DFT results

[r²SCAN] Cd2HgO3 (Imm2): a = 3.618 Å, b = 10.88 Å, cell length c = 5.112 Å, mass density = 7.813 g/cm³, ⟨d_NN⟩ = 2.202 Å, minimum interatomic distance = 2.188 Å
[rVV10] Hf2Te6V (P-1), In_V, 1 in 4: a = 3.944 Å, b = 8.268 Å, cell length c = 9.182 Å, ⟨d⟩ from the doped site to its 6 NNs = 3.023 Å, ΔV_atom/V_atom = 1.924 %
[r²SCAN+D3(BJ)] CdCl2 (R-3m): a = 3.842 Å, cell length c = 17.37 Å, mass density = 4.112 g/cm³, ⟨d_NN⟩ = 2.642 Å, average layer-to-layer distance = 5.791 Å; vs experiment: a = 3.854, c = 17.46 Å (hexagonal), density 4.047 g/cm³ (C19)
[r²SCAN] paramontroseite O2V: a = 9.284 Å, b = 2.835 Å, cell length c = 4.808 Å, mass density = 4.354 g/cm³, ⟨d_NN⟩ = 1.845 Å, average nearest-neighbor distance around V (CN = 6) = 1.929 Å; vs experiment: a = 9.39, b = 2.93, c = 4.89 Å (diffraction, on the paper's own axes), density 4 g/cm³ (paramontroseite, orthorhombic)
[r²SCAN] BPd6Y2 (R-3m): a = 6.008 Å, cell length c = 13.97 Å, mass density = 9.432 g/cm³, ⟨d_NN⟩ = 2.312 Å, minimum interatomic distance = 2.143 Å
[r²SCAN] AuSbSn (F-43m), Ge_Sb, 1 in 8: a = 6.755 Å, ⟨d⟩ from the doped site to its 4 NNs = 2.784 Å, ΔV_atom/V_atom = -1.524 %
[PBEsol] Fe3Ni (Fm-3m): a = 5.620 Å, mass density = 8.464 g/cm³, ⟨d_NN⟩ = 2.434 Å, average nearest-neighbor distance around Ni (CN = 8) = 2.434 Å
[r²SCAN] Al2FeZr6 (P-62m): a = 7.942 Å, cell length c = 3.319 Å; vs experiment: a = 7.921, c = 3.36 Å (diffraction)
[r²SCAN] GeTi3 (Pm-3n), Ga_Ge, 1 in 8: a = 5.036 Å, ⟨d⟩ from the doped site to its 12 NNs = 2.831 Å, ΔV_atom/V_atom = 0.192 %
[r²SCAN+D3(BJ)] Se6SnTaTi (P3m1), P_Se (site 6 of 6), 1 in 24: a = 3.626 Å, cell length c = 18.43 Å, ⟨d⟩ from the doped site to its 3 NNs = 2.449 Å, ΔV_atom/V_atom = -0.337 %
[HSE06] ordered In0.75Ga0.25S (Pm): a = 5.032 Å, b = 3.872 Å, cell length c = 10.27 Å
[r²SCAN] Ba2CuPd4Sn3 (P-4m2): a = 4.660 Å, cell length c = 10.82 Å
[r²SCAN+rVV10] Nb2STe7W2 (P3m1), Cl_S, 1 in 4: a = 3.563 Å, cell length c = 27.73 Å, ⟨d⟩ from the doped site to its 3 NNs = 2.601 Å, ΔV_atom/V_atom = 0.228 %
[r²SCAN+rVV10] TiMoSe3Te (P3m1), As substituting for Se (site 2 of 3), 1 in 12: a = 3.470 Å, cell length c = 12.95 Å, ⟨d⟩ from the doped site to its 3 NNs = 2.511 Å, ΔV_atom/V_atom = -0.400 %
[r²SCAN] NbPd6Sc (P4/mmm): a = 3.950 Å, cell length c = 7.948 Å, mass density = 10.40 g/cm³, ⟨d_NN⟩ = 2.770 Å, average nearest-neighbor distance around Nb (CN = 12) = 2.773 Å
[r²SCAN] As2Na2Ra (I4/mmm), P_As, 1 in 18: a = 4.792 Å, cell length c = 12.18 Å, ⟨d_NN⟩ at the dopant site = 2.430 Å, ΔV_atom/V_atom = -0.454 %